Simulation summary

Crystal	Space group	Case	Method	Remark	Result	expt.
CdGeN2 (cadmium germanium nitride)	Pna21	-	HSE06	-	theoretical smallest direct gap 2.30 eV; volumetric mass density 6.77 g/cm³; energy relative to competing phases 59 meV per atom	-
Ga2IrO6	P21212	-	r²SCAN	-	volume per atom 10 Å³ per atom	-
Na3FeAs2	Ibam	-	r²SCANh	-	net magnetic moment μ 0.0 μB per atom	-
CuHfF2	P2/c	-	r²SCAN	the magnetic order is undecided	net magnetic moment μ 0.0 μB per atom	-
AgCd2FeTe4	I-42m	-	r²SCAN+rVV10	-	energy relative to competing phases 63 meV per atom	-
ZrRuO4	P21/c	-	r²SCAN	-	volume per atom 12 Å³ per atom	-
NiAl2O5	C2/m	-	r²SCAN+U	-	formation energy from the elements -2.3 eV atom⁻¹	-
Ba2Sb2Te3	R-3m	element: Te	r²SCAN, initial state alone	-	average Te 3d5/2 binding energy in the initial-state approximation 571.49 eV; largest initial-state Te 3d5/2 core-level shift between any two sites 0.42 eV	-
Ag2BeSnSe4	I-4	-	HSE06	-	theoretical smallest direct gap 1.43 eV	-
TiMnH	P4/nmm	double counting: fixed, bands: r2scan, kelvin: 600	r²SCAN+DMFT at 600 K with a fixed double counting	-	relative DMFT spectral weight of the magnetic ions at the poorer gap edge (taken as 0 for no gap or a gap set by a wide band) 0.00 %	-
MoSe3 (molybdenum triselenide)	P1	-	r²SCAN+rVV10	-	theoretical energy band gap 1.0 eV	-
BaMnO2	Imma	(010)-oriented surface	r²SCAN	-	E_surf 0.8 J/m²	-
Co2CrSi	Fm-3m	-	r²SCAN	-	net magnetic moment μ 1.0 μB per atom	-
Ti6Ge5	Ibam	(011)-oriented surface	r²SCAN	-	E_surf 1.7 J/m²	-
Hf2TiC3	P-3m1	-	r²SCAN+DMFT at 600 K with a fixed double counting	-	relative DMFT spectral weight of the magnetic ions at the poorer gap edge (taken as 0 for no gap or a gap set by a wide band) 0.00 %	-
MnSi2B2O8	P-3	-	r²SCAN+U	the magnetic order is undecided	maximum magnetic moment on an individual atom 4.38 μ_B; volume magnetization μ_0M 0.00 T; energy of the lowest non-ferromagnetic order relative to the ferromagnetic state 0.0 meV per magnetic atom	-
Li2BeTiO4	I-4	-	r²SCAN	-	volumetric mass density 2.88 g/cm³; energy relative to competing phases 80 meV per atom; cohesive energy (E_coh) 5.69 eV atom⁻¹	-
Mo8Ge	R-3	non-spin-polarized	r²SCAN	-	volume per atom 15 Å³ per atom	-
VI3 (vanadium triiodide)	P42/m	-	r²SCAN+U+rVV10	not an altermagnet	current spin polarization along the optimal direction 0.00 %; largest altermagnetic band splitting 0.00 eV; avg. altermagnetic splitting ΔE_avg 0.000 eV	-
LiSrAs	Pnma	-	r²SCAN+rVV10	-	volume per atom 23 Å³ per atom	volume 23.13 Å³/atom (295 K, diffraction)
Ta2SiO7	C2	-	r²SCAN+rVV10	-	formation energy from the elements -3.1 eV atom⁻¹	-
GeRuO4	I41md	-	HSE06	-	theoretical smallest direct gap 2.16 eV	-
AlBO3 (aluminum orthoborate)	I-4m2	-	DD-r²SCANH	-	DD-r2SCANH minimum direct gap minus fundamental gap 0.17 eV	-
Nb2Cr4C3	Amm2	-	r²SCAN	-	volume per atom 12 Å³ per atom	-